First-principles data

A two-dimensional structure of niobium disulfide (-1% uniaxial strain in its plane, at right angles to a shortest lattice vector) was studied in PBEsol, where its density of states within about 0.2 eV of the Fermi level equals 0.604 states/eV per atom, its energy relative to the unstrained cell equals 0.952 meV/atom and its uniaxial stress, positive in tension equals -0.866 N/m.
tetragonal Hf2Co (I4/mcm) (on the lattice of Ta2Co) was studied in rMS-RPBEl, where its density of states within about 0.2 eV of the Fermi level equals 1.161 states/eV per atom.
Within MACE-MPA-0+D3(BJ) (machine-learned potential), C6H7NO3 (P21/m) is found to have a volume of 10.0 Å³/atom. Measurements on it find a volume of 9.54 Å³/atom (200 K, diffraction).
Within PBEsol, TaNbB3 (Amm2) (+1.5% uniaxial strain along [010]) is found to have a computed band gap of 0.00 eV.
hexagonal Cu2NCl (P-6m2) was studied in PBEsol (remark: doubtful: it includes the strain energy of another functional's geometry), where its formation energy equals 0.46 eV/atom.
Within rSCAN, monoclinic Si2GeC3 (Cm) (+1.6% biaxial strain in the (100) plane, other dimensions held) is found to have a computed band gap of 2.05 eV.
Within PET-MAD-S 1.6 (machine-learned potential), tetragonal Li2CsICl2 (I-42m) is found to have a bulk modulus of 19 GPa.
Within PBEsol, orthorhombic Ga2AlPAs2 (Imm2) (-3% biaxial strain in the (010) plane, other dimensions held) is found to have a computed smallest direct gap of 1.149 eV.
orthorhombic NiSiS (Pca2_1) was studied in HSE06, where its electron effective mass equals 0.92 m_e.
rhombohedral MgAlInGeO6 (R3) was studied in PBEsol, where its volume equals 10.2 Å³/atom.
Within PBEsol, tetragonal HfIrIn5 (P4/mmm) is found to have a formation energy of -0.15 eV/atom.
Within HSE06+D3(BJ), rhombohedral HfZr2S3Se3 (R3) (-1.5% uniaxial strain along [11-20], other dimensions held) is found to have a computed band gap of 1.16 eV.
Within PBEsol, Ba2CaOsO6 (I4/m) (remark: not the ground state; doubtful: the cell's symmetry or starting geometry may have kept it from a lower structure) is found to have a volume of 14.3 Å³/atom. In experiments on Ba2CaOsO6 (Fm-3m), the volume is 14.60 Å³/atom (diffraction).
rhombohedral Lu6MoO12 was studied in r2SCAN, where its volume equals 12.8 Å³/atom.
Within LDA, rhombohedral CsLiTlBi (R3m) is found to have a volume of 34.4 Å³/atom.
Within HSE06, monoclinic SrMg3PbN4 (Cm) (+1.5% uniaxial strain along [001]) is found to have a computed band gap of 1.34 eV.
Within PET-OMat-S (machine-learned potential), SnSi5N8 (Pm) is found to have a lowest optical phonon at the zone centre (negative if imaginary) of 107.0 cm⁻¹.
monoclinic HfVPt2Se8 (P2/m) (spins ferromagnetic) was studied in r²SCAN+D3(BJ), where its density of states within about 0.4 eV of the Fermi level equals 0.352 states/eV per atom, its spin polarisation near the Fermi level equals 40.52 % and its largest spin moment on one atom equals 1.538 μB.
tetragonal MnFe8Pt3Pd4 (P4mm) (on the lattice of MnFe8Co3Pd4) was studied in optB88-vdW, where its magnetic moment equals 1.48 μB/atom.
orthorhombic InAl2B2Sb4P (Imm2) (on the lattice of InAl2B2Sb4As) was studied in optPBE-vdW, where its hole mass (harmonic mean over directions) equals 0.147 m_e.
Within PET-OMAD-S (machine-learned potential), orthorhombic NbTa2Ge2Si4 (Fmm2) is found to have a lowest optical phonon at the zone centre (negative if imaginary) of 101.4 cm⁻¹.
beta-lithium orthotantalate (C2/c) (+1% uniaxial strain along [001]) was studied in MACE-MPA-0 (machine-learned potential), where its energy relative to the unstrained cell equals 0.457 meV/atom and its uniaxial stress, positive in tension equals 1.473 GPa.
tetragonal Pt5NiCu4 (P4/mmm) was studied in PBEsol, where its density of states within about 0.2 eV of the Fermi level equals 1.000 states/eV per atom, its spin polarisation near the Fermi level equals -20.45 % and its largest spin moment on one atom equals 0.780 μB.
tetragonal TaCu2Al5 (I4/mmm) (at 6 GPa) was studied in PET-OMAD-S (machine-learned potential), where its volume equals 13.7 Å³/atom.
Within HSE06, cubic Fe8Co4SiGe3 (P-43m) is found to have a magnetic moment of 1.82 μB/atom.
orthorhombic Sr2InBi5 (Cmmm) was studied in r2SCAN, where its volume equals 31.7 Å³/atom.
BaFeNiP2 (F222) was studied in PBEsol, where its magnetic moment equals 0.00 μB/atom.
kyanite (Al2SiO5) (P-1) (+1.5% uniaxial strain along [010]) was studied in PBEsol, where its electron effective mass equals 0.40 m_e.
Within HSEsol, TiRh (P4/mmm) (+1% biaxial strain in the (001) plane) is found to have a computed band gap of 0.00 eV. Experimentally, unstrained TiRh (phase not stated) has a band gap of 0 eV (a metal, no gap).
hexagonal URhGa (P-62m) was studied in LDA+SOC, where its density of states within about 0.2 eV of the Fermi level equals 1.815 states/eV per atom, its largest spin moment on one atom equals 1.137 μB and its largest orbital moment on one atom, in size equals 1.453 μB.
Within r2SCAN, orthorhombic Sc4Bi3Se (Cmmm) (at 1.5 GPa) is found to have a density of states within about 0.2 eV of the Fermi level of 0.354 states/eV per atom.
triclinic Ag2HgBr2I2 (P1) was studied in LDA, where its formation energy equals -0.54 eV/atom.